Compound & Symmetry & Functional & Calculated smallest direct gap [eV] & expt. \\
\hline
BN & P-6m2 & rev-vdW-DF2 & 4.409 & BN (hexagonal (layered), P63/mmc): smallest direct gap = 6.42 eV (film, 300 K, photocurrent excitation spectroscopy) \\